Calculated properties

Q: What does PBEsol give for YScCTe (space group P63mc, No. 186) (remark: without LO-TO splitting)?
A: The highest zone-center phonon frequency is 464 cm⁻¹.

Task: estimate the r2SCAN result for α-niobium(IV) oxide ([001]–[110] shear strain: +1.2%) (remark: without LO-TO splitting).
Answer: highest zone-center phonon frequency 777 cm⁻¹

Q: What does PBEsol+D3(BJ) give for KLiTlBi (space group R3m, No. 160) (remark: doubtful: it relaxed to a cell whose proportions differ from the given one's by over 8%; without LO-TO splitting)?
A: The highest zone-center phonon frequency is 341 cm⁻¹.

Q: What does PET-OMat-S (machine-learned potential) give for YAg2Zn (space group C2/c, No. 15) (remark: without LO-TO splitting)?
A: The highest zone-center phonon frequency is 198 cm⁻¹.

Task: estimate the rVV10 result for C3H5NTe2 (space group P-1) (remark: without LO-TO splitting).
Answer: highest zone-center phonon frequency 3089 cm⁻¹

Q: What does PBEsol give for Hf5ZrSe3 (space group R3) (remark: without LO-TO splitting)?
A: The highest zone-center phonon frequency is 236 cm⁻¹.

Q: What does PBEsol give for Y2InAlN4 (space group C2/m) (remark: without LO-TO splitting)?
A: The highest zone-center phonon frequency is 597 cm⁻¹.

Q: What does PET-OMat-S (machine-learned potential) give for Hf2RuGe2 (space group P4/mbm, No. 127) (remark: without LO-TO splitting)?
A: The highest zone-center phonon frequency is 277 cm⁻¹.

Q: What does PBEsol give for TiNiCu2 (space group P4/nmm) (remark: without LO-TO splitting)?
A: The highest zone-center phonon frequency is 291 cm⁻¹.

Task: estimate the PET-OMAD-S (machine-learned potential) result for ordered Al0.5Ga0.5VO4 (space group P-1, No. 2) (remark: without LO-TO splitting).
Answer: highest zone-center phonon frequency 846 cm⁻¹

Task: estimate the HSE06 result for Np (neptunium) (space group P4/nmm, No. 129) (remark: without LO-TO splitting).
Answer: highest zone-center phonon frequency 161 cm⁻¹

Q: What does r2SCAN give for Au5Ge (space group R32, No. 155) (remark: without LO-TO splitting)?
A: The highest zone-center phonon frequency is 137 cm⁻¹.

Q: What does MACE-MPA-0 (machine-learned potential) give for NaSr3Ta2O9 (space group P-3m1, No. 164) (remark: without LO-TO splitting)?
A: The highest zone-center phonon frequency is 817 cm⁻¹.

Q: What does PET-MAD-S 1.6 (machine-learned potential) give for Ag3BiGa2Se6 (space group I-4, No. 82) (remark: without LO-TO splitting)?
A: The highest zone-center phonon frequency is 238 cm⁻¹.

Task: estimate the rVV10 result for C10H5FN2 (space group P-1, No. 2) (pressure: 1.5 GPa) (remark: without LO-TO splitting).
Answer: highest zone-center phonon frequency 3155 cm⁻¹

Measurements on SrCO3 (Pnma) find a highest zone-centre phonon of 1546 cm⁻¹ (298 K, Raman spectroscopy).
Task: estimate the MACE-MPA-0 (machine-learned potential) result for post-aragonite strontium carbonate (remark: without LO-TO splitting).
Answer: highest zone-center phonon frequency 1441 cm⁻¹

Q: What does PET-OMat-S (machine-learned potential) give for Sc5Pt4In (space group P4/mmm, No. 123) (remark: without LO-TO splitting)?
A: The highest zone-center phonon frequency is 269 cm⁻¹.

Q: What does PET-OMat-S (machine-learned potential) give for CoNi3GeSi3 (space group Pm, No. 6) (remark: without LO-TO splitting)?
A: The highest zone-center phonon frequency is 406 cm⁻¹.

Task: estimate the PBEsol result for Al2NP (space group Pmn21, No. 31) (remark: without LO-TO splitting).
Answer: highest zone-center phonon frequency 621 cm⁻¹

Task: estimate the MACE-MPA-0 (machine-learned potential) result for Ni3AgCu2Al2 (space group Pmmm, No. 47) (remark: without LO-TO splitting).
Answer: highest zone-center phonon frequency 293 cm⁻¹

Task: estimate the PET-MAD-S 1.6 (machine-learned potential) result for Ti3Mo4 (space group I4/mmm, No. 139) (remark: without LO-TO splitting).
Answer: highest zone-center phonon frequency 278 cm⁻¹

Q: What does PET-OMat-S (machine-learned potential) give for TiPt2Si6 (space group P-3m1, No. 164) (remark: without LO-TO splitting)?
A: The highest zone-center phonon frequency is 353 cm⁻¹.

Q: What does SevenNet-0 (machine-learned potential) give for MgTlO6I (space group P312) (remark: without LO-TO splitting)?
A: The highest zone-center phonon frequency is 637 cm⁻¹.

When unstrained CaMoO4 (I41/a) is measured, the highest zone-centre phonon is 879 cm⁻¹ (spontaneous Raman).
Task: estimate the PBEsol result for scheelite-type CaMoO4 (space group I41/a) (+2% biaxial strain in the (001) plane, other dimensions held) (remark: without LO-TO splitting).
Answer: highest zone-center phonon frequency 865 cm⁻¹

Q: What does PBEsol give for Au2Cu3NiSn2 (space group Amm2, No. 38) (remark: without LO-TO splitting)?
A: The highest zone-center phonon frequency is 213 cm⁻¹.

Q: What does PBEsol give for MgZn2O3 (space group I-4m2) (-1% biaxial strain in the (110) plane) (remark: without LO-TO splitting)?
A: The highest zone-center phonon frequency is 579 cm⁻¹.

Q: What does r2SCAN give for ordered NaNbSe1.5Te0.5 (space group P3m1, No. 156) (remark: without LO-TO splitting)?
A: The highest zone-center phonon frequency is 301 cm⁻¹.

In experiments on CH4N2O (P-421m), the highest zone-centre phonon is 3453 cm⁻¹ (film, FTIR transmission).
Task: estimate the rVV10 result for urea (CH4N2O) (space group P-421m, No. 113) (pressure: 6 GPa) (remark: without LO-TO splitting).
Answer: highest zone-center phonon frequency 3477 cm⁻¹

As measured, Zn2GeO4 (R-3) has a highest zone-centre phonon of 802 cm⁻¹ (micro-Raman).
Q: What does HSE06 give for Zn2GeO4 (space group R-3) (remark: without LO-TO splitting)?
A: The highest zone-center phonon frequency is 808 cm⁻¹.

Task: estimate the PBEsol result for ScTaO4 (scandium orthotantalate) (space group Cmmm, No. 65) (under uniaxial strain of +2% in the [010] direction, other dimensions fixed) (remark: without LO-TO splitting).
Answer: highest zone-center phonon frequency 801 cm⁻¹

Q: What does SevenNet-0 (machine-learned potential) give for MgBeCd4Se6 (space group P3m1) (remark: without LO-TO splitting)?
A: The highest zone-center phonon frequency is 479 cm⁻¹.

When CBrN (Pmmn) at ambient pressure is measured, the highest zone-centre phonon is 2190 cm⁻¹ (polycrystal, 78 K, Raman).
Task: estimate the rVV10 result for CBrN (space group I4mm, No. 107) (pressure: 4 GPa) (remark: without LO-TO splitting).
Answer: highest zone-center phonon frequency 2174 cm⁻¹